DFT results

With r²SCAN+rVV10, we obtain for AcSBr (P63mc) a calculated bandgap energy of 3.63 eV.
With DFT-r2SCAN, we obtain for Ag₃O (P6₃/m) an enthalpy of formation of 0.04 eV per atom.
Calculations on the (21-30) surface of CuS (P63mc) with DFT-r2SCAN yield a surface energy per unit area of 0.55 J/m².
With r²SCAN+rVV10, we obtain for HgUO4 (Cmmm) an enthalpy of formation of -2.31 eV per atom.
Calculations on +2.5%-strained Ge(111) with a mixed 2:1 As/P termination with LDA yield a grafting energy (ΔE_graft) of 0.468 eV per site, an ionization potential of 5.32 eV and a surface electron affinity of 5.32 eV.
Calculations on vacancy-ordered double perovskite cesium hexabromostannate with rev-vdW-DF2 yield a net spin moment of 0.00 μ_B/atom.
Calculations on Ba₂As (I4/mmm) with r²SCAN+rVV10 yield a mean atomic volume of 37.1 Å3/atom. In the lab, it shows a volume of 38.07 Å³/atom (diffraction).
With DFT-r2SCAN, we obtain for palmierite-type strontium orthovanadate an enthalpy of formation of -3.12 eV per atom.